Simulation summary

Formula  Space group  Functional  Remark  Result  measured
zinc-blende GaAs  F-43m  DFT (PBEsol)  without LO-TO splitting  top optical phonon 268 cm-1  highest zone-centre phonon = 268.2 cm⁻¹ (far-infrared ellipsometry)
γ-MoC  P-6m2  WC  -  resistivity times mean free path, ρλ (in the basal plane) 15.21 10⁻¹⁶ Ω m²; resistivity times mean free path, ρλ (along c) 18.50 10⁻¹⁶ Ω m²  -